{"formula": "Th3P4-type Th3As4", "xc": "hybrid DFT (HSE06)", "calculated band gap [eV]": 0.59, "measured": "band gap 0.43 eV (experimental value quoted from the Gmelin handbook)"}
{"formula": "Bi5Ti2Ta15Nb2O54", "sg": "P1", "xc": "r2SCANh", "calculated band gap [eV]": 3.92}
{"formula": "MgSc4HfN6", "sg": "C2/m", "xc": "hybrid DFT (HSE06)", "calculated band gap [eV]": 1.24}
{"formula": "Zr4BN", "sg": "P-4m2, tetragonal", "xc": "DFT (r2SCAN)", "calculated band gap [eV]": 0.00}
{"formula": "Al2Hg3Mg2Li2S9", "sg": "Cm, monoclinic", "xc": "r2SCAN+rVV10", "calculated band gap [eV]": 2.14}
{"formula": "strontium calcium tin oxide (SrCa2Sn2O7)", "sg": "Cmc2_1, orthorhombic", "xc": "hybrid DFT (HSE06)", "calculated band gap [eV]": 4.25}
{"formula": "Cd2SF2", "sg": "P-3m1, trigonal", "xc": "hybrid DFT (HSE06)", "calculated band gap [eV]": 2.22}
{"formula": "W4V8Hf7PtO48", "sg": "P1, triclinic", "xc": "hybrid DFT (HSE06)", "calculated band gap [eV]": 3.76}
{"formula": "ZnMgTeSe", "sg": "R3m, rhombohedral", "xc": "hybrid DFT (HSE06)", "calculated band gap [eV]": 2.25}
{"formula": "copper indium hafnium selenide (CuInHfSe3)", "sg": "Cmcm, orthorhombic", "xc": "DFT (r2SCAN)", "calculated band gap [eV]": 0.74}
{"formula": "zinc beryllium oxide (Zn3Be4O7)", "sg": "P2_1, monoclinic", "xc": "DD-RSH-CAM with spin-orbit coupling", "calculated band gap [eV]": 6.96}
{"formula": "Ti(SO4)(OH)2", "sg": "P-1", "xc": "DFT (r2SCAN)", "calculated band gap [eV]": 3.38}
{"formula": "cesium titanium oxide (Cs3Ti8O16)", "sg": "C2/m, monoclinic", "xc": "DFT (r2SCAN)", "calculated band gap [eV]": 0.00}
{"formula": "lutetium copper selenide (LuCuSe2)", "sg": "C2/m, monoclinic", "xc": "hybrid DFT (HSE06)", "calculated band gap [eV]": 2.04}
{"formula": "zinc molybdenum oxide (ZnMoO4)", "sg": "I-4, tetragonal", "xc": "DD-r2SCANH with spin-orbit coupling", "calculated band gap [eV]": 8.64, "measured": "ZnMoO4 (P2/c): band gap 3.17 eV (powder, diffuse reflectance)"}
{"formula": "AlInGe2Se2", "sg": "R3m, rhombohedral", "xc": "hybrid DFT (HSE06)", "calculated band gap [eV]": 1.30}
{"formula": "cesium tantalum phosphide (CsTaP2)", "sg": "C2/c, monoclinic", "xc": "DFT (r2SCAN)", "calculated band gap [eV]": 0.35}
{"formula": "double perovskite TaInSr2O6", "xc": "hybrid DFT (HSE06)", "calculated band gap [eV]": 5.87, "measured": "band gap 3.84 eV (powder, diffuse reflectance)"}
{"formula": "LiYMg7Zn15N16", "sg": "P3m1", "xc": "r2SCANh", "calculated band gap [eV]": 1.61}
{"formula": "silver beryllium aluminum oxide (AgBe2AlO4)", "sg": "P-3m1, trigonal", "xc": "r2SCAN+rVV10", "calculated band gap [eV]": 2.48}
{"formula": "calcium cadmium selenide (Ca3CdSe4)", "sg": "I4/mmm, tetragonal", "xc": "r2SCAN+rVV10", "calculated band gap [eV]": 1.56}
{"formula": "W2Te2SeS", "sg": "P2_1/c, monoclinic", "xc": "r2SCAN+rVV10", "calculated band gap [eV]": 0.94}
{"formula": "lanthanum carbide (LaC9)", "sg": "P-62m, hexagonal", "xc": "r2SCAN+rVV10", "calculated band gap [eV]": 0.00}
{"formula": "LiSnP", "sg": "P63mc", "xc": "hybrid DFT (HSE06)", "calculated band gap [eV]": 0.52}